DFT results

pyrite-type magnesium dioxide, -1.5% biaxial strain in the (001) plane
functional: HSE
theoretical band gap: 6.4 eV
measured: MgO2 (Pa-3): optical gap = 4.41 eV (nanostructure, UV-Vis absorption)

NaGaAs [C2/m]
functional: WC
remark: without LO-TO splitting
top zone-centre optical mode: 258 cm-1

Cu2HgGeS2Te2 [#42]
functional: HISS
remark: doubtful
theoretical min. direct gap: 0.993 eV

K3H3Br2ClI3 [P1]
functional: HSE
remark: doubtful: it includes the strain energy of another functional's geometry
KHClI–KHBrI mixing energy (Pm endmembers as reference): 0.066 meV per atom

MgSbAs [#24]
functional: GGA-PBEsol
remark: doubtful
orientationally averaged electronic relative permittivity ε_r,∞: 15.03
long-wavelength refractive index n_∞ averaged over polarisation directions: 3.876

Pb4CdS5 [#166]
functional: PET-OMAD-S (machine-learned potential)
frequency of the lowest Γ-point optical mode (negative values denote imaginary frequencies): 33.62 cm-1

GaSbNP [#156]
functional: PET-OMAD-S (machine-learned potential)
frequency of the lowest Γ-point optical mode (negative values denote imaginary frequencies): 28.31 cm-1

InAlPAs [#156], +4.5% shear strain between [1-100] and [0001]
functional: TASK
theoretical min. direct gap: 1.978 eV

Ca2MgCdO4 [Cmmm]
functional: GGA-PBEsol
mean atomic volume: 12 Å3/atom

TaSi4C3Ge2 [Cm]
functional: r2SCAN+rVV10
DOS near E_F (about ±0.2 eV): 0.307 states/eV per atom

BeCdSe2 [P-4m2]
functional: HSE
theoretical band gap: 2.5 eV

V2AlZn2 [#1]
functional: PET-OMat-S (machine-learned potential)
Γ-point frequency of the computational cell's topmost phonon branch: 318.8 cm-1

Rb4Li2BiSb [Amm2], +3% uniaxial strain along [001], other dimensions held
functional: PET-OMat-S (machine-learned potential)
E_strained − E_unstrained: 2.053 meV per atom
σ_uniaxial (tensile > 0): 0.517 GPa

Nb6RhGa [#200]
functional: HSE
DOS near E_F (about ±0.2 eV): 0.848 states/eV per atom

CdTa2O6 [C2/m]
functional: vdW-DF2
formation enthalpy: -2.8 eV per atom

NbCo5 [#65]
functional: GGA-PBEsol
remark: without LO-TO splitting
top zone-centre optical mode: 280 cm-1

Al2B2PAs3 [#8]
functional: GGA-PBEsol
remark: without LO-TO splitting
top zone-centre optical mode: 631 cm-1

MgLu2O4 [#74]
functional: GGA-PBEsol
bulk modulus K: 142 GPa

Sc4PAsBi2 [#10], at 1.5 GPa
functional: r²SCAN
remark: without LO-TO splitting
top zone-centre optical mode: 289 cm-1

Ag2MnSnSe4 [#121]
functional: PBEsol+SOC
net spin moment: 0.6 Bohr magnetons per atom

MoTiSiGe3 [#5]
functional: PET-MAD-S 1.6 (machine-learned potential)
mean atomic volume: 15 Å3/atom

Li3SH [#221]
functional: r²SCAN
theoretical band gap: 5.1 eV

Bi2O2Se [I4/mmm]
functional: DD-RSH-CAM
theoretical min. direct gap: 2.112 eV

InGa2AlN2As2 [Cm]
functional: r²SCAN
density ρ: 5.584 g/cm3
average nearest-neighbor distance ⟨d_NN⟩: 2.099 Å
lattice parameter a: 12.28 Å
b lattice parameter: 3.599 Å
c-axis length: 6.334 Å
lattice parameter β (conventional cell): 102.7 deg

MgCdSeS [#109]
functional: LDA
mean atomic volume: 20 Å3/atom

YSc3O8 [#8]
functional: GGA-PBEsol
average electron effective mass: 1.55 mₑ

AsPO4 [Cmcm]
functional: GGA-PBEsol
total (electronic + ionic) dielectric constant: 47

Ag2AuTlTiS4 [P-42m]
functional: r²SCAN
hole eff. mass (directional harmonic avg.): 0.631 mₑ
Γ-point frequency of the computational cell's topmost phonon branch: 391.3 cm-1

B3AlP3As [#38]
functional: HSE
formation enthalpy: -0.2 eV per atom

NaScO2 [I41/amd]
functional: LDA
theoretical band gap: 3.5 eV

NiAu7 [#225]
functional: r²SCAN
DOS near E_F (about ±0.2 eV): 0.370 states/eV per atom

W2SnS4Se2 [#156]
functional: rVV10
theoretical band gap: 0.0 eV